Formula, Symmetry, System, experimental value, Theory, Remark, Result
Hf2Ti4C3N3, C2, "neutral Ti vacancy (site 1 of 2), 36-atom cell, from the pure elements", -, r2SCAN, -, formation energy 5.28 eV
BiSbSe2Te, -, "neutral Se vacancy (V_Se) (next to 1 Bi and 2 Sb) in a sheet, supercell size: 20 atoms, reference: pure elements", -, PBEsol, -, formation energy 1.37 eV
GaTe, -, free-standing 2D crystal, -, PBE+D3, -, ionization potential 5.13 eV
WSTe, #187, "Bi substitutional on Te (Bi_Te), 1 of 8 replaced", -, WC, doubtful: it includes the strain energy of another functional's geometry, substitution energy 1.05 eV
β-AlGaO3, C2/m, -, -, PET-OMAD-S (machine-learned potential), -, shear modulus (Hill average) 84.52 GPa; Young's modulus (Hill average) 217.9 GPa; energy of mixing from Ga2O3 and Al2O3 in the C2/m structure 24.49 meV/atom
TiZrCS, #160, "(11-20) face, 8.4 Å thin film", -, PBE, -, work function 3.44 eV
ordered Sn0.25Ge0.75Sb, #164, -, -, PBE, -, density 6.537 g/cm³; mean distance to the nearest neighbour 2.942 Å; lattice constant a 4.073 Å; lattice constant c 14.56 Å; mean distance from Ge to its 6 nearest neighbours 2.931 Å; mean distance from Sn to its 6 nearest neighbours 3.108 Å
InCu2ScO4, #164, "Cd substitutional on In (Cd_In), doped at 1 in 4, biaxially strained by -1% in the (0001) plane", -, PBEsol, -, lattice constant a 3.220 Å; lattice constant c 11.51 Å; mean distance from the doped site to its 6 nearest neighbours 2.250 Å; change in volume per atom 0.252 %
ordered Sn0.125Ge0.25Si0.625, #38, -, -, HSE06, -, calculated band gap 0.74 eV
W3Mo, Immm, "(010) surface, 8.9 Å film", -, PBE, doubtful: it includes the strain energy of another functional's geometry, surface energy 3.30 J/m2
ZrTiCN, #99, -, -, PBEsol, -, formation energy -1.40 eV/atom
Li5NaS6, #38, -, -, PBE+D3(BJ), doubtful: it includes the strain energy of another functional's geometry, formation energy -1.02 eV/atom
PtZrGe2, #31, "(100) face, 8.2 Å thin film", -, MS2, -, work function 4.16 eV
rock-salt ZnO, -, "(001) face, 4.3 Å thin film", "ZnO (wurtzite, P63mc): electron affinity = 4.35 eV", HSE06@PBE, -, electron affinity 4.07 eV
hcp Y, P63/mmc, "(10-11) surface, 8.2 Å film", -, PBEsol, -, density of states within about 0.2 eV of the Fermi level 2.209 states/eV per atom
AlN, #160, "Sn substitutional on Al (Sn_Al), doped at 1 in 16, biaxially strained by +2.25% in the (111) plane", -, PBEsol, -, lattice constant a 3.165 Å; lattice constant c 7.588 Å; mean distance from the doped site to its 4 nearest neighbours 2.073 Å; change in volume per atom 0.894 %
body-centered cubic Au, -, "substitutional Cu dopant (Cu_Au), 1 of 32 replaced", -, r2SCAN, -, density of states within about 0.4 eV of the Fermi level 0.261 states/eV per atom
HfZrN2, P4/mmm, -, -, PBE, -, lowest optical phonon at the zone centre (negative if imaginary) 171.0 cm⁻¹
Ge3H, -, "free-standing 2D crystal, Br substituted for the outermost H atoms", -, MS2, -, ionization potential 5.67 eV
Nb2O5, Pbam, -, Nb2O5 (phase not stated): formation enthalpy = -1940 kJ/mol (298 K), PBEsol, doubtful: it includes the strain energy of another functional's geometry, formation energy -2.65 eV/atom
In2Ga4P2SbAs3, P1, -, -, HSE06@PBE, -, calculated band gap 0.90 eV
wurtz-stannite SnCdLi2S4, -, -, -, r2SCAN, -, hole mass (harmonic mean over directions) 0.689 m_e
Ta6C2N, #149, -, -, LAK, -, density of states within about 0.4 eV of the Fermi level 0.302 states/eV per atom
TiCrN2, P4/mmm, "neutral Cr vacancy, 32-atom cell", -, PBE, -, mean outward shift of the defect site's first shell of neighbours 0.075 Å; largest shift of a host atom 0.089 Å
W3Mo4, C2/m, -, -, PET-MAD-S 1.6 (machine-learned potential), without LO-TO splitting, highest zone-center phonon 217 cm-1
MoWSTe3, #26, "free-standing 2D crystal, N = 2 layers", -, PBEsol, doubtful, electron affinity 3.68 eV
AlFeCoNi, I4/mmm, -, -, PBEsol, -, formation energy -0.32 eV/atom
Mg2SnBr6, C2/m, "sheet, 2 layers", -, PBE+D3(BJ), -, mean distance to the nearest neighbour 2.716 Å; height between the outermost atoms 9.656 Å; mean spacing of the layers 6.321 Å
Ga6P5As, #6, "Ge substitutional on Ga (Ge_Ga) (site 5 of 6), 16.7% Ge substitution", -, LDA, -, calculated gap between filled and empty levels 0.000 eV
rutile TiO2, P42/mnm, "(100) surface, 4.6 Å film", TiO2 (P42/mnm): ionisation energy = 8.2 eV ((110) face), optB86b-vdW, -, ionization potential 8.15 eV
SnSiO4, Cmmm, "(010) surface, 12.8 Å film", -, SCAN, doubtful: it includes the strain energy of another functional's geometry, surface energy 1.45 J/m2
ordered InAs0.4Sb0.6, #160, "(11-20) face, 9.0 Å thin film", -, r2SCAN, -, mean distance to the nearest neighbour 2.727 Å; distance between the film's outermost nuclei 7.707 Å; shortest distance between two atoms 2.619 Å